Calculations on an ultrathin sheet of InSb3Se6 with HSE06@PBE yield a theoretical bandgap energy of 1.01 eV.

With optB88-vdW, we obtain for ReWTe4 [P-6m2] an electronic density of states near the Fermi level (within about 0.2 eV) of 0.581 states/eV per atom.

With PBEsol, we obtain for CuGeO2 [P4/nmm] an electronic density of states near the Fermi level (within about 0.2 eV) of 0.278 states/eV per atom.

Calculations on Ru3PtRh2 [P3m1] (-3% biaxial (0001) strain at constant perpendicular cell length) with PBEsol yield a density of states at the Fermi energy of 1.083 states/eV per atom.

Calculations on ordered Hf0.75Zr0.25O2 [P-42m] (under biaxial strain of -1.5% in the (001) plane) with PBE (remark: doubtful) yield a hole effective mass m_h* harmonically averaged over directions of 1.290 mₑ.

Calculations on InGaSe2 [P-3m1] with r2SCAN+rVV10 yield a volume of 27.0 Å3/atom.

With vdW-DF-cx, we obtain for Ga3P2N [Cmc2_1] (uniaxial strain ∥ [001]: +1.6%) a hole effective mass m_h* harmonically averaged over directions of 0.284 mₑ, an energy relative to the unstrained structure of 2.746 meV per atom and an applied uniaxial stress (σ > 0 for tension) of 3.131 GPa.

Experimentally, unstrained AlAs (zinc blende, F-43m) has a highest zone-centre phonon of 363 cm⁻¹ (Raman). With GFN1-xTB (tight binding), we obtain for zinc-blende AlAs [F-43m] (-0.5% biaxial strain in the (001) plane) (remark: without LO-TO splitting) a highest Γ-point phonon frequency of 341 cm^-1.

With PBEsol, we obtain for YScSi2O7 [C2] (C2 site ordering, fraction of unlike pairs = 100%) a cell length a of 6.689 angstrom, a cell length b of 8.673 angstrom, a lattice parameter c of 4.696 angstrom, a density of 3.759 g/cm3 and a mean nearest-neighbor separation of 1.731 angstrom.

Calculations on AgAlSSe [R3m] (under biaxial strain of +3% in the (0001) plane) with r2SCAN+D3(BJ) yield an energy relative to the unstrained structure of 10.08 meV per atom and a mean biaxial stress (tension positive) of 2.405 GPa.

With PBE, we obtain for ordered Mg0.5Cd0.5S0.5Te0.5 [P3m1] (+3% biaxial (0001) strain at constant perpendicular cell length) a softest optical mode frequency at q = 0 (negative if unstable) of 42.94 cm^-1.

With PBE, we obtain for HfSnGe2O8 [Cmmm] (remark: doubtful: it includes the strain energy of another functional's geometry) an E_f of -1.99 eV atom⁻¹.

Calculations on hexagonal perovskite RbNiCl3 (+2% strain along [0001], no Poisson relaxation) with r2SCAN yield a mean nearest-neighbor separation of 2.626 angstrom, a minimum first-shell coordination distance d_min of Ni of 2.410 angstrom and a maximum distance from Ni to its first-shell neighbors of 2.410 angstrom.

With HSE06@PBE, we obtain for In2GaAlS6 [P-6m2] a theoretical bandgap energy of 1.30 eV.

Calculations on SrInGe [Pnma] (uniaxial strain ∥ [100]: +1%) with PBE yield a volume of 28.5 Å3/atom.

With PET-OMAD-S (machine-learned potential), we obtain for ScPb2NbO6 [Amm2] a volume of 13.7 Å3/atom.

With PBE, we obtain for ZnP2O6 [C2/c] (+4.5% shear, axes [001] and [010]) a mean nearest-neighbor separation of 1.584 angstrom, a minimum first-shell coordination distance d_min of P of 1.492 angstrom and a maximum distance from P to its first-shell neighbors of 1.618 angstrom.

With WC, we obtain for Zn5Ga [P-6m2] a volume of 14.3 Å3/atom.

Calculations on MoP2 [C2/m] (uniaxial strain ∥ [010]: -2%) with LDA yield a volume of 14.0 Å3/atom.

Calculations on Ba2LaPaO6 [Fm-3m] with MACE-MPA-0 (machine-learned potential) yield an E_f of -3.41 eV atom⁻¹.

Calculations on TiSiO4 [P-3m1] with r2SCAN yield a cell length a of 5.424 angstrom, a lattice parameter c of 9.501 angstrom, a density of 1.920 g/cm3, a mean nearest-neighbor separation of 1.686 angstrom, a minimum first-shell coordination distance d_min of Ti of 1.770 angstrom and a maximum distance from Ti to its first-shell neighbors of 1.823 angstrom.

Calculations on Ca2MnVO6 [P4/mmm] with PBE yield a volume of 10.9 Å3/atom.

With r2SCAN, we obtain for an ultrathin sheet of ordered SnS1.5Se0.5 (uniaxial Δa/a_0 = +1.5%, with a the shortest lattice vector) an energy relative to the unstrained structure of 1.844 meV per atom and a uniaxial stress (tension positive) of 1.012 N/m.

Calculations on an ultrathin sheet of ordered Hf0.5Ti0.5SSe with revTPSS yield an IP of 5.68 eV.